Calculated properties

Within DFT (PBE), Hf2ZrTiO8 [P-42m] (+1.6% uniaxial strain along [100]) is found to have a calculated smallest direct gap of 3.370 eV.
Within DFT (PBEsol), Ni2GeSi [Pmm2] (+1% biaxial strain in the (001) plane) (remark: doubtful) is found to have a strain energy per atom of 2.223 meV atom⁻¹.
Sc2V2PtCu [P4/mmm] was studied in PET-OMAD-S (machine-learned potential), where its cell volume per atom equals 16 Å³ per atom.
Within PBE+D3(BJ), Sn4Se5S3 [Cm] (Cm-ordered, unlike-pair fraction 58%) is found to have an a of 13.05 angstrom, a length of lattice vector b of 7.542 angstrom, a c-axis length of 5.939 angstrom, a calculated density of 5.489 g/cm3, a ⟨dNN⟩ of 2.649 angstrom and a ∠(a, c) of the conventional cell of 90.31 deg.
Within MACE-MPA-0 (machine-learned potential), MgZnSn2Sb4 [I-4] is found to have a VRH shear modulus G of 12.45 GPa, a Hill-averaged Young's modulus of 34.03 GPa, an elastic stiffness c11 of 51.16 GPa, an elastic stiffness c12 of 36.14 GPa, an elastic stiffness c13 of 38.09 GPa and an elastic stiffness c33 of 56.78 GPa.
Within DFT (PBE), CdCuSSe [Pmm2] is found to have a cell volume per atom of 23 Å³ per atom.
Within SevenNet-l3i5 (machine-learned potential), rutile titanium dioxide [P42/mnm] is found to have a lowest optical phonon frequency at Γ (imaginary shown as negative) of -135.0 1/cm.
MgZr2P3Cl [P4/mmm] was studied in MACE-MPA-0 (machine-learned potential) (remark: without LO-TO splitting), where its highest-frequency Γ mode without LO–TO splitting equals 273 1/cm.
Within SevenNet-0 (machine-learned potential), TiSiN2O [Cc] (+1% uniaxial strain along [001], other dimensions held) is found to have a strain energy per atom of 0.729 meV atom⁻¹ and a uniaxial normal stress (compression negative) of 1.613 GPa.
Cu2MnGaSe4 [I-4] (+1.6% (001) biaxial strain) was studied in DFT (PBE), where its cell volume per atom equals 23 Å³ per atom.
In4NAs2Sb [Pmm2] was studied in AM05 (remark: doubtful: it includes the strain energy of another functional's geometry), where its ΔEf equals 0.0 eV per atom.
Within PET-MAD-S 1.6 (machine-learned potential), PtSn4 [Ccce] (-3.6% biaxial strain in the (001) plane) is found to have a cell volume per atom of 23 Å³ per atom. Experimentally, unstrained PtSn4 (Ccce) has a volume of 23.39 Å³/atom (diffraction).
CaOsO2Se [P4/mmm] was studied in DFT (r2SCAN), where its calculated electronic band gap equals 0.0 eV.
Within DFT (PBE), B2 nickel monoaluminide [Pm-3m] (-1% uniaxial deformation along [111]) is found to have a lowest optical phonon frequency at Γ (imaginary shown as negative) of 288.3 1/cm.
Within DFT (PBE), La2Mn5B2 [R-3m] is found to have a largest atomic spin magnetic moment of 2.520 μB.
Y2TaNbO8 [C2] (-2.25% biaxial strain in the (100) plane, other dimensions held) was studied in DFT (PBEsol) (remark: doubtful), where its directionally averaged hole effective mass (harmonic mean) equals 2.071 m_0.